At the r2SCAN level, the (110) surface of InGaAs2 (I-42d) (12.5 Å film) shows a calculated band gap E_g of 1.11 eV. In experiments on Ga0.5In0.5As (alloy), the band gap is 0.8 eV (polycrystal, 100 K, direct, n = 5e16 to 2.5e18 cm-3, photoconductivity).
At the rev-vdW-DF2 level, an atomically thin sheet of epsilon-indium monoselenide (2 layers thick) shows a calculated band gap E_g of 0.90 eV. In experiments on InSe (P-6m2), the optical gap is 1.9 eV (film, 2 layers, 300 K, photoluminescence).
According to PBEsol, W3S7O2 (Cmmm, #65) has a calculated band gap E_g of 0.00 eV.
At the HSEsol level, a (10-10) slab of Zr2VCo3 (P63/mmc, #194) (13.0 Å slab) shows a calculated band gap E_g of 0.00 eV.
At the HSE06 level, a (001) slab of Ta4NbC5 (I4/m, #87) (8.9 Å slab) shows a calculated band gap E_g of 0.00 eV.
According to PBEsol, a (100) slab of triiron aluminide (Fe3Al) (I4/mmm, #139) (6.0 Å slab) has a calculated band gap E_g of 0.00 eV. As measured, bulk Fe3Al (Fm-3m) has a band gap of 0 eV (metallic, no gap).
At the HSE06 level, YAgSTe (P21, #4) shows a calculated band gap E_g of 1.52 eV.
At the HSEsol level, La3Pt2NiZnSn2 (Amm2) shows a calculated band gap E_g of 0.00 eV.
At the HSE03 level, a (001) film of ZnInGa (about 12 Å thick (on the ordered crystal's own axes), with Pb for the outermost Ga) shows a calculated band gap E_g of 0.00 eV.
According to HISS, the (11-20) surface of FrYO2 (P63/mmc) (8.9 Å film) has a calculated band gap E_g of 2.94 eV.
At the PBEsol level, the (100) surface of HfNb2Ga2 (P4/mbm) (14.0 Å film) shows a calculated band gap E_g of 0.00 eV.
At the PBEsol level, a (110) slab of Rb2PdF3Br (Amm2, #38) (7.2 Å slab) (remark: doubtful: the cells may differ in a second way, such as a distortion that only some of them made, so their differences needn't come from the stated change) shows a calculated band gap E_g of 1.68 eV.
At the HISS level, MgPtPdAl (F-43m, #216) shows a calculated band gap E_g of 0.00 eV.
According to PBEsol, Cu2W2O7 (P-1, #2) has a calculated band gap E_g of 0.68 eV.
According to SG4, a (100) slab of Cu2InGaSe2Te2 (C2, #5) (14.7 Å slab) has a calculated band gap E_g of 0.86 eV.
According to PBEsol, YCuP (I41md, #109) has a calculated band gap E_g of 0.00 eV.
At the HSE06 level, Ag2GeS2Te (Cmc21, #36) shows a calculated band gap E_g of 1.48 eV.
According to BEEF-vdW, GeAs2Te4 (C2/m, #12) has a calculated band gap E_g of 0.35 eV.
At the PBEsol level, CaLa5Au6 (Immm, #71) shows a calculated band gap E_g of 0.00 eV.
According to PBEsol, Be2MgZn5S8 (Amm2, #38) (remark: doubtful: it relaxed to a cell whose proportions differ from the given one's by over 8%) has a calculated band gap E_g of 2.80 eV.
At the HSE06 level, the (11-20) surface of SrCaAu2Zn2 (P-3m1) (6.8 Å film) shows a calculated band gap E_g of 0.00 eV.
At the LDA level, a (010) slab of SnGeBi2Se5 (Cm, #8) (11.6 Å slab) shows a calculated band gap E_g of 0.89 eV.
At the HSE06+D3(BJ) level, Pt2S3Se (Pm, #6) shows a calculated band gap E_g of 0.84 eV.
At the HSE12 level, Sc3Au2Cu (P4/mmm) shows a calculated band gap E_g of 0.00 eV.
According to HSE06, Ga2AlAs3 (Cc) has a calculated band gap E_g of 1.72 eV.
At the HISS+SOC level, the (001) surface of Sr2SbBr (I41/amd) (10.0 Å film) shows a calculated band gap E_g of 1.85 eV.
According to HSE06, a (110) slab of HgSb2 (I41/amd, #141) (10.3 Å slab) has a calculated band gap E_g of 0.00 eV.
According to HSE06, a (101) slab of Ca5Ag4Zn (P4/mmm, #123) (10.7 Å slab) has a calculated band gap E_g of 0.00 eV.
According to HSE06, SrCa5Zn6 (Cmmm, #65) has a calculated band gap E_g of 0.00 eV.
According to HSE12s, a (100) slab of TaNi5 (C2/m, #12) (15.2 Å slab) has a calculated band gap E_g of 0.00 eV.
At the HSE06 level, a (101) slab of Ta4NiP (P4/mcc, #124) (5.7 Å slab) shows a calculated band gap E_g of 0.00 eV.
According to TM, a (110) slab of ScAuAg (I4mm, #107) (12.4 Å slab) has a calculated band gap E_g of 0.00 eV.